[DFT (PBEsol)] Sc6RuTe2 (space group P-62m, No. 189): mean density of states in a window of roughly ±0.2 eV centred on EF = 1.010 states/eV per atom
[TM] TiCoSi (space group P-62m, No. 189), -1.5% biaxial strain in the (10-10) plane: mean density of states in a window of roughly ±0.2 eV centred on EF = 0.717 states/eV per atom
[DFT (PBEsol)] CoPd4 (space group I4/m, No. 87), spins alternating (001) planes: volume per atom = 14 A^3/atom
[HLE16] Na2PbMnP2O8 (space group P-3m1, No. 164) (remark: doubtful): hole effective mass (harmonic mean over directions) = 2.145 m0
[DFT (PBEsol)] Co5Pd4Ni (space group P3m1, No. 156) (remark: doubtful): net spin moment = 1.1 Bohr magnetons per atom
[DFT (PBEsol)] In3Ag2Co2Sb3 (space group P3m1, No. 156), at 2 GPa: volume per atom = 20 A^3/atom
[MACE-MPA-0 (machine-learned potential)] CrNi5 (space group P4/mmm, No. 123): Hill shear modulus = 94.92 GPa, polycrystalline Young's modulus (Hill) = 247.8 GPa, C11 = 369.6 GPa, C12 = 92.08 GPa, C13 = 165.8 GPa, C33 = 323.2 GPa
[PBEsol+D3] MgAu4As2 (space group P4_2/mnm, No. 136), on the lattice of MgAu4P2: mean density of states in a window of roughly ±0.4 eV centred on EF = 0.194 states/eV per atom
[rVV10] C6Cl2N4S2 (space group P2_1/c, No. 14), at 2 GPa: average electron effective mass = 1.46 m0
[MACE-MPA-0 (machine-learned potential)] Ta5Fe (space group Cmmm, No. 65): compression modulus = 221 GPa
[vdW-DF-cx] CrMoB8 (space group Pmn2_1, No. 31), at 8 GPa: mean density of states in a window of roughly ±0.4 eV centred on EF = 0.109 states/eV per atom
[DFT (PBEsol)] GeMoF6 (space group R-3, No. 148): C13 = 10.95 GPa, C33 = 32.70 GPa, C44 = 21.39 GPa, maximum local spin moment = 1.245 μ_B, Poisson's ratio (Hill) = 0.080, longitudinal sound velocity vl (polycrystalline) = 2.588 km/s
[HSE06+D3] Ga2TeS (space group P-3m1), -0.8% uniaxial strain along [1-100]: calculated E_gap = 0.7 eV
[r²SCAN+D3(BJ)] ordered Mo0.25W0.75S2 (space group Imm2, No. 44), -1.5% uniaxial strain along [100]: d_max from W to its first coordination shell = 2.410 Å, average transverse strain = 0.279 %
[HSE03] Pt3In (space group I4/mmm, No. 139), +2.4% uniaxial strain along [110]: mean density of states in a window of roughly ±0.2 eV centred on EF = 0.612 states/eV per atom, average band velocity magnitude at EF = 4.517 10⁵ m/s, E_strain = 2.842 meV/atom, uniaxial stress σ (positive in tension) = 1.921 GPa
[r²SCAN+D3(BJ)] NbMo3S4Se4 (space group P-6m2, No. 187): a-axis lattice constant = 3.272 Å, unit-cell parameter c = 25.16 Å, theoretical density = 5.875 g cm⁻³, ⟨dNN⟩ = 2.472 Å
[HSE06+D3(BJ)] LiCoCl3 (space group Cmc2_1, No. 36), spins ferromagnetic (remark: doubtful: it includes the strain energy of another functional's geometry): formation enthalpy = -1.6 eV atom⁻¹
[PBE0] TiRuFeGe (space group F-43m, No. 216): calculated smallest direct gap = 2.147 eV, optical transition energy (median) = 4.772 eV
[WC] ordered ZnS0.2Te0.8 (space group Imm2, No. 44) (remark: doubtful: it includes the strain energy of another functional's geometry): formation enthalpy = -0.5 eV atom⁻¹
[AM05] NaLiHgTe2 (space group I-4m2): volume per atom = 29 A^3/atom
[PBEsol+DMFT] Ni2SiS4 (space group Fd-3m, No. 227) (remark: doubtful: the run may have ended in a false, metastable or unconverged electronic or spin state): largest long-lived d-shell local moment in the paramagnetic state = 0.805 μ_B, max. d-shell μ_inst = 1.254 μ_B, quasiparticle mass enhancement 1/Z = 2.911
[SevenNet-l3i5 (machine-learned potential)] Mn4N (space group Pm-3m), +1.5% biaxial strain in the (110) plane: volume per atom = 11 A^3/atom [observed: unstrained Mn4N (Pm-3m): volume 11.57 Å³/atom (diffraction)]
[r2SCAN meta-GGA] ZrNbTa2Ge2 (space group P4mm): mean density of states in a window of roughly ±0.2 eV centred on EF = 0.404 states/eV per atom
[HSE06 hybrid DFT] Sr2Ca2AsBiO (space group I4mm, No. 107), -3% biaxial strain in the (110) plane: absorption edge at α = 10 μm⁻¹ = 2.643 eV, reflectance R at λ = 589 nm = 26.37 %, real refractive index (589 nm) = 3.091, real refractive index (193 nm) = 1.667, extinction coefficient at 193 nm = 1.907
[r2SCAN meta-GGA] Pt2Pb5 (space group R-3m, No. 166): C33 = 72.29 GPa, C44 = 23.44 GPa, Poisson's ratio (Hill) = 0.393, longitudinal sound velocity vl (polycrystalline) = 2.640 km/s, aggregate shear-wave velocity VS = 1.111 km/s, Debye temperature (elastic) = 124.7 K
[DFT (PBEsol)] FePd2Ga (space group P4/mmm, No. 123): mean density of states in a window of roughly ±0.2 eV centred on EF = 1.013 states/eV per atom, average band velocity magnitude at EF = 1.973 10⁵ m/s, spin polarisation near the Fermi level = -84.87 %, maximum local spin moment = 2.838 μ_B, M_orb for the most magnetic atomic species = 0.125 μ_B, Hill shear modulus = 56.92 GPa
[r²SCAN+rVV10] NbSn2S3Se3 (space group R3): reflectance R at λ = 589 nm = 28.35 %, real refractive index (589 nm) = 2.851, extinction coefficient at 589 nm = 1.042, real refractive index (193 nm) = 1.953, extinction coefficient at 193 nm = 2.247
[DFT-LDA] LiSr2AuO4 (space group P4/mmm, No. 123): compression modulus = 108 GPa
[PBE0] RbMg4Sb3 (space group P4/mmm), -0.5% uniaxial strain along [001]: E_strain = 0.083 meV/atom, uniaxial stress σ (positive in tension) = -0.157 GPa
[PET-OMAD-S (machine-learned potential)] Be3Hg3SeTe5 (space group P3m1), +2% uniaxial strain along [0001], other dimensions held: E_strain = 3.767 meV/atom, uniaxial stress σ (positive in tension) = 2.170 GPa
[DFT (PBEsol)] Pb2SnZnS4 (space group P4/mmm, No. 123): volume per atom = 23 A^3/atom
[SevenNet-0+D3(BJ) (machine-learned potential)] KSbI4 (space group C2/m, No. 12): formation enthalpy = -1.0 eV atom⁻¹